{"formula": "C3BrN", "sg": "P21/m", "xc": "rVV10", "conduction-band effective mass [mₑ]": 0.96}
{"formula": "HfSnSi2O7", "sg": "C2, No. 5", "xc": "MACE-MPA-0 (machine-learned potential)", "incompressibility [GPa]": 125}
{"formula": "ScBaSiF", "sg": "P4/nmm, No. 129", "xc": "MN15", "theoretical minimum vertical band gap [eV]": 2.797}
{"formula": "3R-MoTe2", "case": "+1.5% biaxial strain in the (0001) plane", "xc": "GW (G0W0@r2SCAN)", "theoretical minimum vertical band gap [eV]": 1.283, "lab value": "unstrained MoTe2 (P63/mmc): smallest direct gap 1.06 eV (spectroscopic ellipsometry)"}
{"formula": "ordered Ga0.2Al0.8As0.6Sb0.4", "sg": "R3m, No. 160", "xc": "HSE", "theoretical minimum vertical band gap [eV]": 1.218}
{"formula": "Au2ScYGe2", "sg": "P3m1, No. 156", "case": "+0.8% biaxial strain in the (0001) plane", "xc": "rev-vdW-DF2", "volume [Å³ per atom]": 19.9}
{"formula": "Ag2AuPd5", "sg": "P2/m, No. 10", "xc": "HSE", "theoretical band-gap energy [eV]": 0.00}
{"formula": "MgNbCuNi", "sg": "F-43m", "xc": "LAK", "density of states N(E) averaged over approximately EF ± 0.2 eV [states/eV per atom]": 0.471, "⟨vF⟩ [10⁵ m/s]": 2.820}
{"formula": "NiCuGe3O8", "sg": "Cm, No. 8", "xc": "LDA+U+SOC", "maximum local spin moment [Bohr magnetons]": 1.776, "maximum absolute site-resolved orbital moment m_orb [Bohr magnetons]": 0.334}
{"formula": "CaRbAs", "sg": "P4/nmm, No. 129", "xc": "optPBE-vdW", "volume [Å³ per atom]": 35.3}
{"formula": "ordered BaMg2PSb0.5As0.5", "sg": "I4mm, No. 107", "xc": "GGA-PBEsol", "hole effective mass (harmonic mean over directions) [mₑ]": 0.443, "C11 [GPa]": 78.37, "C12 [GPa]": 16.03, "C13 [GPa]": 27.40, "C33 [GPa]": 55.94}
{"formula": "MgCd3S3Se", "sg": "Cm", "xc": "GGA-PBEsol", "volume [Å³ per atom]": 25.0}
{"formula": "La2SeSHF", "sg": "P3m1", "case": "1 + 1 superlattice", "xc": "SevenNet-l3i5 (machine-learned potential)", "heat of formation [eV atom⁻¹]": -2.31}
{"formula": "AlSc2Y3N6", "sg": "P3m1, No. 156", "xc": "PET-OMat-S (machine-learned potential)", "remark": "without LO-TO splitting", "highest phonon wavenumber at q = 0 (without LO–TO splitting) [cm^-1]": 612}
{"formula": "BeSe", "sg": "P4/nmm", "xc": "HSE06+D3", "a-axis lattice constant [angstrom]": 3.602, "cell length c [angstrom]": 5.757, "ρ [g cm⁻³]": 3.913, "average nearest-neighbor distance ⟨dNN⟩ [angstrom]": 2.243, "average distance d_avg from Se to the 4 nearest atoms [angstrom]": 2.243, "lab value": "BeSe (sphalerite, F-43m): density 4.315 g/cm³"}
{"formula": "Zn3Mg3S2Te4", "sg": "Cm, No. 8", "xc": "PET-MAD-S 1.6 (machine-learned potential)", "incompressibility [GPa]": 46}
{"formula": "AlInTe3", "sg": "C2/m, No. 12", "xc": "MACE-MPA-0+D3(BJ) (machine-learned potential)", "lowest q = 0 optical phonon frequency ν_opt (minus sign if imaginary) [cm^-1]": 32.73}
{"formula": "Rb2AcBiS4", "sg": "P2/m", "case": "at 6 GPa", "xc": "HSE", "theoretical band-gap energy [eV]": 2.70}
{"formula": "Rh3WMg2", "sg": "P4/mmm, No. 123", "xc": "GGA-PBEsol", "(ρλ)_c [10⁻¹⁶ Ω m²]": 9.037}
{"formula": "BeMg2S3", "sg": "Cc, No. 9", "case": "+1.5% shear strain between [010] and [001]", "xc": "optB86b-vdW", "theoretical band-gap energy [eV]": 3.39}
{"formula": "Hf2SnPtS8", "sg": "P3m1", "xc": "rVV10", "lowest q = 0 optical phonon frequency ν_opt (minus sign if imaginary) [cm^-1]": 17.21}
{"formula": "NiY", "sg": "Pm-3m, No. 221", "xc": "HSE", "theoretical band-gap energy [eV]": 0.00}
{"formula": "AgHS", "sg": "Aem2, No. 39", "xc": "rVV10", "remark": "without LO-TO splitting", "highest phonon wavenumber at q = 0 (without LO–TO splitting) [cm^-1]": 2396}
{"formula": "ordered Co3Si0.5Ge0.5", "sg": "Fm-3m, No. 225", "xc": "GGA-PBEsol", "net spin moment [Bohr magnetons per atom]": 0.33}
{"formula": "ordered Mg0.75Zn0.25O", "sg": "Pmm2, No. 25", "case": "-1.5% biaxial strain in the (001) plane", "xc": "GGA-PBEsol", "remark": "without LO-TO splitting", "highest phonon wavenumber at q = 0 (without LO–TO splitting) [cm^-1]": 556}
{"formula": "CuNiWTa", "sg": "Pmmm, No. 47", "xc": "HSE12", "remark": "without LO-TO splitting", "highest phonon wavenumber at q = 0 (without LO–TO splitting) [cm^-1]": 236}
{"formula": "VTi3C4", "sg": "Cmmm", "xc": "GGA-PBEsol", "heat of formation [eV atom⁻¹]": -0.84}
{"formula": "Ta2WMoC4", "sg": "Pmm2", "xc": "r²SCAN", "ρ [g cm⁻³]": 13.11, "average nearest-neighbor distance ⟨dNN⟩ [angstrom]": 2.219, "a-axis lattice constant [angstrom]": 2.846, "b lattice parameter [angstrom]": 2.987, "cell length c [angstrom]": 10.28, "mean distance between the carbon site and the 6 closest atoms [angstrom]": 2.232}
{"formula": "VMg2O3", "sg": "Immm, No. 71", "xc": "optB88-vdW", "net spin moment [Bohr magnetons per atom]": 0.00}
{"formula": "Ru2YP2", "sg": "I4/mmm, No. 139", "xc": "r²SCAN", "remark": "without LO-TO splitting", "highest phonon wavenumber at q = 0 (without LO–TO splitting) [cm^-1]": 415}
{"formula": "Ag2RbFrTe2", "sg": "P-3m1, No. 164", "case": "+1.12% shear strain between [11-20] and [1-100]", "xc": "r²SCAN", "remark": "without LO-TO splitting", "highest phonon wavenumber at q = 0 (without LO–TO splitting) [cm^-1]": 128}
{"formula": "BaSrLaRuO6", "sg": "R3", "xc": "rSCAN", "remark": "not the ground state", "maximum local spin moment [Bohr magnetons]": 2.115}